## WMoSi4 [P21/m], neutral Si vacancy (next to 3 Mo, 5 Si and 2 W), 24-atom cell, from the pure elements
MACE-MPA-0 (machine-learned potential) results
E_form: 2.04 eV

## NbP(110) slab [I41md, #109], 4.7 Å slab
PW91 results
remark: doubtful: it includes the strain energy of another functional's geometry
specific surface energy: 1.96 J/m^2

## TlSe-type TlInTe2(101) slab, 8.1 Å slab
DFT (LDA) results
electron affinity (EA): 4.22 eV

## HfZrS4, freestanding sheet
DFT (PBEsol) results
electron affinity (EA): 5.32 eV

## MnFe2Ni3 [Pmmm], (110) surface, 8.1 Å film
DFT (PBEsol) results
remark: doubtful
average DOS within approximately ±0.2 eV of the Fermi level: 0.959 states/eV per atom

## rock-salt CaTe [Fm-3m], (001) surface, 18.9 Å film
DFT (r2SCAN) results
calculated band gap: 1.97 eV
observed: bulk CaTe (Fm-3m): optical gap 4.1 eV

## HfMoN2 [P-6m2, #187]
DFT (PBEsol) results
lowest zone-center optical phonon frequency (negative if imaginary): 156.3 cm^-1

## GeBiSbTe4 [C2/m, #12]
rev-vdW-DF2 results
E_f: -0.15 eV/atom

## RhCoAl2 [P4/mmm]
SCAN results
average DOS within approximately ±0.4 eV of the Fermi level: 0.252 states/eV per atom
spin polarisation in the vicinity of the Fermi level: 37.42 %
max. atomic spin moment ms: 0.578 μ_B

## alpha-W(111) slab, 4.6 Å slab
DFT (LDA) results
WF: 4.28 eV
observed: work function 4.45 eV (bcc, single crystal, (111) face, contact potential difference)

## Cu4Zn(110) slab [I4/m, #87], 12.3 Å slab
DFT (PBE) results
average DOS within approximately ±0.2 eV of the Fermi level: 0.317 states/eV per atom

## orthorhombic perovskite NaMgF3(001) slab, 8.0 Å slab
HSE06@PBE results
valence band maximum below the vacuum level: 9.82 eV

## SiO2, (0001) film, about 13 Å thick, with S for the outermost O
DFT (LDA) results
valence band maximum below the vacuum level: 7.13 eV

## InGa3PSb3 [R3m, #160]
DFT (PBE) results
cell parameter a: 8.678 Å
cell parameter along the c axis: 10.68 Å
D_calc: 5.149 g/cm3
avg. NN distance rNN: 2.572 Å
avg. distance from Sb to its 4 NNs: 2.716 Å

## WMoGe2Si2(010) slab [Cm, #8], 6.6 Å slab
DFT (PBE) results
calculated band gap: 0.00 eV

## W2Se3Te [P21/m], sheet, 1 layer
PBE+D3(BJ) results
remark: doubtful
electron affinity (EA): 3.67 eV

## SiGeO4 [Pnc2]
DFT (r2SCAN) results
avg. distance from Si to its 6 NNs: 1.802 Å

## β-Ge3N4 [P63/m], (0001) surface, 7.7 Å film
PBE0@PBE results
electron affinity (EA): 4.50 eV

## In2GaSb3 [I-4m2], (100) surface, 4.6 Å film
hybrid DFT (HSE06) results
electron affinity (EA): 3.85 eV

## SrPd5 [P6/mmm, #191], neutral interstitial O (O_i), 36 atoms per supercell
vdW-DF-cx results
average DOS within approximately ±0.4 eV of the Fermi level: 0.817 states/eV per atom

## FeSb2, (010) thin film, thickness ≈ 10 Å, Sn substituted for the outermost Sb
WC results
magnetic moment per atom: 0.52 μ_B/atom

## Li4S3O [P3m1, #156]
DFT (PBE) results
remark: doubtful
average ε∞: 5.164
static refractive index n(0) averaged over directions: 2.272

## NiIn2(101) slab [I4/mcm, #140], 10.5 Å slab
SevenNet-l3i5 (machine-learned potential) results
specific surface energy: 0.55 J/m^2

## SnGe3 [R3m, #160]
PET-OMat-S (machine-learned potential) results
atomic volume: 27.1 Å^3/atom